DFT results

GaS (space group R-3m), +0.75% shear strain between [11-20] and [0001]; r2SCAN+D3(BJ) (remark: without LO-TO splitting); highest-frequency Γ mode without LO–TO splitting: 367 cm-1; vs experiment: GaS (3R rhombohedral R-3m): highest zone-centre phonon 362 cm⁻¹ (film, Raman)
Hf3STe2Se3 (space group P1); HSE06+D3(BJ); theoretical band gap Eg: 0.77 eV